Calculated properties

Zr2NbAg [P4/mmm] was studied in MACE-MPA-0 (machine-learned potential), where its elastic stiffness constant C44 equals 34.60 GPa, its isotropic Poisson ratio (VRH) equals 0.380, its polycrystalline P-wave velocity equals 4.266 km/s, its transverse elastic wave velocity in the polycrystal equals 1.878 km/s and its Debye temperature derived from elastic moduli equals 230.0 K.
Within r2SCAN meta-GGA, AuAlTe2 [No. 122] is found to have a density of 6.627 g/cm^3, a mean NN distance of 2.668 Å, a length of lattice vector a of 6.264 Å, a unit-cell parameter c of 12.24 Å and an average Al-site bond length (4 nearest neighbors) of 2.644 Å.
In2Al2AsBi3 [No. 115] was studied in PBE0 (remark: doubtful: the run may have ended in a false, metastable or unconverged electronic or spin state), where its computed band gap E_g equals 0.0 eV.
Within AK13, CsRbLi2SnSe4 [P2] is found to have a directional harmonic mean hole mass ⟨1/m_h*⟩⁻¹ of 1.892 m_0.
InAl4Sb3As2 [No. 119] was studied in HSE06 hybrid DFT, where its electron effective mass equals 0.15 m_0.
Bi2O2Te [I4/mmm] was studied in MACE-MPA-0 (machine-learned potential) (remark: without LO-TO splitting), where its ω_max(Γ) equals 398 cm⁻¹.
trigonal BaSi2 was studied in r2SCAN meta-GGA, where its atomic volume equals 26 A^3/atom. Experiment gives BaSi2 (P-3m1) a volume of 25.20 Å³/atom (diffraction).
Ta10PdPt [No. 12] was studied in EAM (force field), where its incompressibility equals 185 GPa.
Within MACE-MPA-0 (machine-learned potential), InAu2Sb [No. 6] is found to have a ΔE_f of -0.1 eV atom⁻¹.
Fe6BGe2 [No. 189] was studied in DFT-LDA, where its computed band gap E_g equals 0.0 eV.
HfMoSi4C6 [Pmm2] was studied in HSE12s, where its atomic volume equals 11 A^3/atom.
MgZn2SSe2 [No. 119] was studied in BEEF-vdW, where its lowest zone-center optical phonon frequency (negative if imaginary) equals 61.33 cm⁻¹.
Within DFT (PBEsol), tetragonal BaO2 (under uniaxial strain of +1.5% in the [001] direction) is found to have an atomic volume of 16 A^3/atom. In experiments on unstrained BaO2 (I4/mmm), the volume is 16.33 Å³/atom (diffraction).
Sc2AsTe [P63/mmc] (-1% biaxial strain in the (0001) plane) was studied in WC, where its near-Fermi-level density of states (DOS, window half-width ≈ 0.2 eV) equals 0.534 states/eV per atom.
CrNb2CN2 [No. 71] (ε_biax = -1.5% in the (010) plane) was studied in DFT (PBEsol), where its magnetization M equals 0.0 Bohr magnetons per atom.
Within HSEsol, SeS2 [No. 1] is found to have a computed lowest direct bandgap of 3.180 eV.
Within HSE06 hybrid DFT, hexagonal Gd2O2S [No. 164] is found to have a highest spin moment of any atom of 6.876 Bohr magnetons. Experimentally, it has an ordered moment of 6.78 μB (powder, for Gd, 1.8 K, magnetisation plateau above 12 T).
BAl6Sb3As4 [C2/m] was studied in HSE06 hybrid DFT, where its near-Fermi-level density of states (DOS, window half-width ≈ 0.4 eV) equals 0.288 states/eV per atom.
Within BLYP, BaRuPb2O6 [No. 148] is found to have a near-Fermi-level density of states (DOS, window half-width ≈ 0.2 eV) of 0.353 states/eV per atom, a spin polarization ratio near the Fermi energy of 66.09 % and a highest spin moment of any atom of 1.339 Bohr magnetons.
WRu4Al3 [No. 139] (under uniaxial strain of -2.25% in the [100] direction) was studied in r2SCAN meta-GGA, where its atomic volume equals 14 A^3/atom.
Within rev-vdW-DF2, AgCoP [No. 216] is found to have a ΔE_f of 0.2 eV atom⁻¹.
TiTa2Mo6 [No. 162] was studied in r2SCAN meta-GGA, where its ΔE_f equals -0.1 eV atom⁻¹.
TaTiMn4 [No. 216] was studied in DFT (PBEsol), where its atomic volume equals 12 A^3/atom.
2H-Ge (applied [0001]–[11-20] shear of +3%) was studied in r2SCAN meta-GGA, where its energy difference ΔE with respect to the unstrained lattice equals 2.862 meV/atom and its σ_shear equals 1.337 GPa.
Ca2PbSe3 [No. 164] was studied in DFT (PBEsol), where its electron effective mass equals 0.22 m_0.
GeGa2O4 [No. 40] (ε_biax = -2% in the (010) plane) was studied in GFN1-xTB (tight binding), where its energy difference ΔE with respect to the unstrained lattice equals 5.618 meV/atom and its mean biaxial stress (tension positive) equals -2.923 GPa.
ordered GaP0.4As0.6 [No. 5] was studied in DFT (PBEsol), where its directional harmonic mean hole mass ⟨1/m_h*⟩⁻¹ equals 0.132 m_0, its Hill-averaged shear modulus G_H equals 47.06 GPa, its Young's modulus (Voigt–Reuss–Hill average) equals 116.8 GPa, its isotropic Poisson ratio (VRH) equals 0.241 and its empirically estimated Vickers hardness equals 7.105 GPa.
Within HSE12s, WMo5 [C2/m] is found to have a computed band gap E_g of 0.0 eV.
ordered Mg0.25Cd0.75Te [No. 156] was studied in B3PW91, where its computed band gap E_g equals 2.1 eV.
Ti3Pt2PdIn2Al [No. 38] was studied in HSE06 hybrid DFT, where its atomic volume equals 17 A^3/atom.
CaPbO3 [No. 12] was studied in r2SCAN+rVV10, where its atomic volume equals 15 A^3/atom.
FrLuSe2 [R-3m] (-0.8% biaxial strain in the (10-10) plane) was studied in r2SCAN meta-GGA, where its length of lattice vector a equals 4.183 Å, its unit-cell parameter c equals 25.29 Å, its density equals 7.275 g/cm^3, its mean NN distance equals 3.032 Å, its shortest bond length from Lu to its first coordination sphere equals 2.835 Å and its distance from Lu to its farthest first-shell neighbor equals 2.851 Å.